Calculated properties

bond-order (force field) run on ordered CdSe0.5Te0.5 (R3m, #160), under biaxial strain of +1% in the (0001) plane finished: volume = 31.0 A^3/atom
PBE run on full-Heusler AlRu2Ti finished: volume = 14.1 A^3/atom
MACE-MPA-0 (machine-learned potential) run on Al2YLaO6 (P4/mmm, #123) finished: volume = 10.7 A^3/atom
PET-MAD-S 1.6 (machine-learned potential) run on hexagonal-diamond Ge (P6_3/mmc, #194), P = 1.5 GPa finished: volume = 22.5 A^3/atom; vs expt.: Ge (Fd-3m) at ambient pressure: volume = 22.64 Å³/atom (298 K, diffraction)
PET-OMat-S (machine-learned potential) run on Hg4Zn2Se3Te3 (Pm), +3% biaxial strain in the (100) plane finished: volume = 32.3 A^3/atom
GFN1-xTB (tight binding) run on SnGe (P63mc) finished: volume = 28.3 A^3/atom
PBEsol run on rock-salt SnSb (Fm-3m) finished: volume = 28.2 A^3/atom; vs expt.: volume = 28.79 Å³/atom (diffraction)
PBEsol run on beta-NaBH4 (P4_2/nmc, #137) (remark: doubtful) finished: volume = 8.6 A^3/atom
PET-MAD-S 1.6 (machine-learned potential) run on ordered KCl0.75Br0.25 (Pmmm, #47), under biaxial strain of -2.4% in the (010) plane finished: volume = 27.1 A^3/atom
PET-OMat-S (machine-learned potential) run on TaTiC2 (P4/mmm), +1.6% uniaxial strain along [100] finished: volume = 10.8 A^3/atom
PBE run on Ni2TiSrSb2 (R3m, #160) finished: volume = 21.6 A^3/atom
PBE run on In3Au2Sb (R3m, #160) finished: volume = 25.5 A^3/atom
GFN1-xTB (tight binding) run on GeSi5C2 (R3m), +2% biaxial strain in the (0001) plane (remark: doubtful: it relaxed to a cell whose proportions differ from the given one's by over 8%) finished: volume = 17.0 A^3/atom
PBE+U run on GdRb3O3 (I-43m, #217) finished: volume = 26.8 A^3/atom
PET-MAD-S 1.6 (machine-learned potential) run on NbTaO5 (Pmn2_1, #31), uniaxial [001] strain of +1.5% finished: volume = 14.0 A^3/atom
PET-OMat-S (machine-learned potential) run on ScGaN2 (P4/mmm), +1.5% biaxial strain in the (001) plane finished: volume = 11.0 A^3/atom